Ti2CN (space group P4/mmm), (110) surface by PBEsol => specific surface energy 1.64 J m⁻²
orthorhombic Ba₂CdTe₃ (space group Pnma, No. 62) by r2SCAN+rVV10 => elongation of the Wulff shape 1.06, degree of flatness of the equilibrium particle shape 1.09, fraction of the Wulff shape covered by the predominant {hkl} family 30 %, area-averaged γ of the equilibrium crystal shape (ECS) 0.47 J m⁻², ΔEf (5 nm particle) -1.445 eV per atom, particle sphericity from the Wulff construction 0.92
trigonal MoNiP₈ (space group P3̄1c, No. 163) by r2SCAN => V/N 14.8 Å^3/atom; vs expt.: volume = 14.63 Å³/atom (diffraction)
tetragonal Ti₂NbSi (space group P4₂/n, No. 86), (110) surface plane, slab: large by RPBE => energy of oxygen adsorption with the revised Perdew–Burke–Ernzerhof (RPBE) functional -2.243 eV
tetragonal Cd₄Te₃S (space group P4̄m2, No. 115) by r2SCAN+rVV10 => E_form -0.56 eV per atom
CdGe2O5 (space group P-1) by r2SCAN+rVV10 => bulk modulus B 150 GPa
Y4ZnTe3 (space group R-3m) by r2SCAN+rVV10 => E_form -1.24 eV per atom
orthorhombic MnAl₆ (space group Cmcm, No. 63) by r2SCAN => r.m.s. velocity on the Fermi surface 4.30 10⁵ m/s
orthorhombic LaScO3 (space group Pnma), Mg on Sc's site by r2SCAN, against HSE06's band edges => donor ionisation energy (EC − ED) 5.29 eV, ionization energy of the deepest defect level, measured from the nearer band edge 0.66 eV, acceptor ionisation energy (EA − EV) 0.66 eV
Mg4Sn2N (space group I41/amd) by r2SCAN => E_form -0.34 eV per atom
triclinic Bi₁₄MoO₂₄ (space group P1, No. 1) by an optimally tuned hybrid (PBE-based) => tuned short-range Fock exchange fraction α 19.2 %, quadratic spread of the Wannier function used to tune the functional 1.45 Å²
Ti2AlN (space group P63/mmc) by the RPA on formation and cohesion (on r2SCAN's orbitals) (remark: from hcp Ti) => RPA energy of formation ΔEf -1.18 eV per atom
MnFe2Co3 (space group P4/mmm), double counting: fixed, kelvin: 600 by r2SCAN+DMFT at 600 K with a fixed double counting => smaller of the magnetic-ion shares of the valence and conduction band edge states in DMFT, taken as 0 when no gap exists or a wide band sets it 0.00 %
Ga2Zr5N3 (space group R-3m) by r2SCAN => bulk modulus B 170 GPa
monoclinic Li₂TeS₃ (space group P2₁/c, No. 14) by HSE06 => calculated minimum direct band gap 1.66 eV; vs expt.: optical gap = 1.95 eV (at an unstated temperature, from the optical absorption spectrum)
orthorhombic Y₂Mo₃O₁₂ (space group Pbcn, No. 60) by DD-r2SCANH with spin-orbit coupling => bandgap difference (lowest direct − fundamental, DD-r2SCANH) 0.06 eV